{"formula": "bcc Ag", "xc": "WC", "density of states within about 0.2 eV of the Fermi level [states/eV per atom]": 0.290, "mean Fermi velocity [10⁵ m/s]": 13.59}
{"formula": "trigonal Sc₃Ga₂AlN₆", "sg": "P3m1", "case": "biaxially strained by +1.5% in the (0001) plane", "xc": "DFT (PBE)", "mean electron effective mass [electron masses]": 0.26}
{"formula": "W₃S₄Se₂", "case": "two-dimensional crystal, +1.5% uniaxial strain along the shortest lattice vector", "xc": "DFT (PBE)", "remark": "doubtful", "electron affinity [eV]": 3.35}
{"formula": "orthorhombic HfNbO₄", "sg": "Pmmn", "case": "biaxially strained by +0.5% in the (001) plane", "xc": "PET-OMAD-S (machine-learned potential)", "volume [Å³ per atom]": 10.6}
{"formula": "trigonal BeCd₂S₂Se", "sg": "P3m1", "xc": "GW (G0W0 from PBE)", "calculated smallest direct gap [eV]": 2.398}
{"formula": "monoclinic Al₃As₂PO₁₂", "sg": "C2", "case": "uniaxially strained by -1.6% along [001]", "xc": "DFT (PBE)", "volume [Å³ per atom]": 14.2}
{"formula": "rhombohedral Ag₂TaNbO₆", "sg": "R3̄", "xc": "DFT (PBEsol)", "calculated band gap [eV]": 1.43}
{"formula": "tetragonal RbMnTe₂", "sg": "I4̄m2", "case": "biaxially strained by +3% in the (001) plane", "xc": "DFT (PBEsol)", "density of states within about 0.2 eV of the Fermi level [states/eV per atom]": 0.443, "mean Fermi velocity [10⁵ m/s]": 3.731, "spin polarisation near the Fermi level [%]": 99.78, "largest spin moment on one atom [μB]": 3.736, "mean in-plane stress, positive in tension [GPa]": 0.322}
{"formula": "orthorhombic GaAlO₃", "sg": "Pmn2₁", "xc": "DFT (PBE)", "formation energy [eV per atom]": -2.27}
{"formula": "trigonal CdZnTe₂", "sg": "P3m1", "xc": "DFT (PBE)", "calculated band gap [eV]": 0.66}
{"formula": "orthorhombic Mg₂RuO₄", "sg": "Cmce", "xc": "revPBE", "density of states within about 0.4 eV of the Fermi level [states/eV per atom]": 0.431, "spin polarisation near the Fermi level [%]": -73.31, "largest spin moment on one atom [μB]": 1.401}
{"formula": "TiCuAl2", "sg": "Imm2", "xc": "PET-OMat-S (machine-learned potential)", "formation energy [eV per atom]": -0.20}
{"formula": "tetragonal MgZn₂O₃", "sg": "I4̄m2", "case": "biaxially strained by -2.4% in the (001) plane", "xc": "DFT (PBEsol)", "remark": "without LO-TO splitting", "highest zone-center phonon frequency [cm⁻¹]": 602}
{"formula": "rhombohedral RbLaAsCl", "sg": "R3m", "case": "biaxially strained by +0.5% in the (0001) plane", "xc": "HSE06@PBE", "calculated band gap [eV]": 2.65}
{"formula": "1T-TiSe2", "sg": "P-3m1", "xc": "DFT (r2SCAN)", "calculated band gap [eV]": 0.00, "measured": "band gap = 0.07 eV (1T, normal state (1x1x1), 300 K, earlier equilibrium experiments)"}
{"formula": "monoclinic FeZnAsCl", "sg": "Cm", "xc": "DFT (PBE)", "net magnetic moment [μB per atom]": 0.00}
{"formula": "AgMo3", "sg": "P4/mmm", "xc": "DFT (PBEsol)", "remark": "doubtful", "Drude plasma energy (along c) [eV]": 3.533}
{"formula": "orthorhombic NbTa₃Si₄", "sg": "Pmm2", "case": "in the ZrTa₃Si₄ lattice", "xc": "DFT (PBEsol)", "mean distance to the nearest neighbour [Å]": 2.666, "mean distance from the Nb site to its 10 nearest neighbours [Å]": 2.784}
{"formula": "Na3LiS4", "sg": "P-6m2", "case": "-3% uniaxial strain along [0001]", "xc": "PET-MAD-S 1.6 (machine-learned potential)", "volume [Å³ per atom]": 20.4}
{"formula": "tetragonal Sr₂GaPN₄", "sg": "P4mm", "xc": "PET-OMat-S (machine-learned potential)", "formation energy [eV per atom]": -0.50}
{"formula": "Ga2TeSe", "sg": "R3m", "case": "-3.6% biaxial strain in the (0001) plane", "xc": "r²SCAN+D3(BJ)", "energy relative to the unstrained cell [meV/atom]": 26.04, "mean in-plane stress, positive in tension [GPa]": -4.443}
{"formula": "rhombohedral ScAlO₃", "sg": "R3c", "xc": "mBJ", "remark": "doubtful", "mean electron effective mass [electron masses]": 3.06}
{"formula": "orthorhombic AgAu₂", "sg": "Immm", "xc": "DFT (LDA)", "volume [Å³ per atom]": 16.6}
{"formula": "rhombohedral NaNbO₃", "sg": "R3m", "case": "biaxially strained by +1.2% in the (112̄0) plane", "xc": "DFT (PBE)", "energy relative to the unstrained cell [meV/atom]": 2.207, "mean in-plane stress, positive in tension [GPa]": 2.395}